Simulation summary

tetragonal CuNb2 [P4/nmm, no. 129] / r2SCAN meta-GGA / volume per atom 16.1 Å³/atom
orthorhombic Zn10Ni2Y [Cmcm, no. 63] / r2SCAN meta-GGA / volume per atom 14.4 Å³/atom
NaIn2PuBr6 [R3] / r2SCAN+rVV10 / volume per atom 34.2 Å³/atom
trigonal MnBiRbF6 [P312, no. 149] / r2SCAN+U / volume per atom 19.9 Å³/atom
tetragonal ordered SrCu2Sb1.5As0.5 [P-4m2, no. 115] / r2SCAN meta-GGA / volume per atom 21.5 Å³/atom
monoclinic Cu3RbF6 [C2, no. 5] / r2SCAN meta-GGA / volume per atom 14.3 Å³/atom
antiperovskite AlEr3C / r2SCAN meta-GGA / volume per atom 22.2 Å³/atom
monoclinic RuNi4Mo [C2/m, no. 12] / r2SCAN meta-GGA / volume per atom 11.8 Å³/atom
orthorhombic GeSeS [Pmm2, no. 25] / r2SCAN+rVV10 / volume per atom 24.3 Å³/atom
Tl2CaThTe4 [P2/m] / r2SCAN+rVV10 / volume per atom 35.8 Å³/atom
Cs2Hg2SnCl4 [I4/mmm] / r2SCAN+rVV10 / volume per atom 31.5 Å³/atom
tetragonal ordered Mg0.4Cd0.2Zn0.4S [I-4m2, no. 119] / r2SCAN meta-GGA / volume per atom 21.9 Å³/atom
monoclinic Pd3SrSb2 [C2/m, no. 12] / r2SCAN meta-GGA / volume per atom 21.6 Å³/atom
tetragonal Ni9Nb2Sc [P4/mmm, no. 123] / r2SCAN meta-GGA / volume per atom 12.2 Å³/atom
LaMg9Pt2 [I41/amd] / r2SCAN meta-GGA / volume per atom 21.3 Å³/atom
Fe8Al [I4/mmm] / r2SCAN meta-GGA / volume per atom 11.9 Å³/atom
monoclinic Ac2PmCs3Te6 [C2/m, no. 12] / r2SCAN+rVV10 / volume per atom 43.9 Å³/atom
orthorhombic C16H14O6 [Pba2, no. 32] / r2SCAN+rVV10 / volume per atom 8.8 Å³/atom
trigonal Co8MgLa3 [P3m1, no. 156] / r2SCAN meta-GGA / volume per atom 16.3 Å³/atom
orthorhombic ZnCoFeTi [Pmmm, no. 47] / r2SCAN meta-GGA / volume per atom 12.7 Å³/atom
triclinic CuSeF6 [P-1, no. 2] / r2SCAN+U / volume per atom 12.8 Å³/atom
tetragonal MnNi2Si [I-4m2, no. 119] / r2SCAN meta-GGA / volume per atom 11.3 Å³/atom
tetragonal YCaSi4 [I-4m2, no. 119] / r2SCAN meta-GGA / volume per atom 20.0 Å³/atom
orthorhombic PbCd2Rb4Ge [Amm2, no. 38] / r2SCAN meta-GGA / volume per atom 40.3 Å³/atom
MnAs2 [C2/m] / r2SCAN meta-GGA / volume per atom 17.0 Å³/atom
Mn3Sb(PO4)4 [Pm] / r2SCAN+U / volume per atom 11.9 Å³/atom
monoclinic ordered Mg0.5Zn0.5Zr [Cm, no. 8] / r2SCAN meta-GGA / volume per atom 20.2 Å³/atom
triclinic C11H6ClMnO4S [P-1, no. 2] / r2SCAN+rVV10 / volume per atom 12.3 Å³/atom [experimental value: volume = 12.90 Å³/atom (133 K, diffraction)]
Y3Pd2Si3 [Cmcm] / r2SCAN meta-GGA / volume per atom 19.6 Å³/atom
C11H7NO6 [P-1] / r2SCAN+rVV10 / volume per atom 9.8 Å³/atom
orthorhombic WV2P3 [Pmc21, no. 26] / r2SCAN meta-GGA / volume per atom 13.7 Å³/atom
rhombohedral MnLi8O6 [R-3, no. 148] / r2SCAN+U / volume per atom 7.9 Å³/atom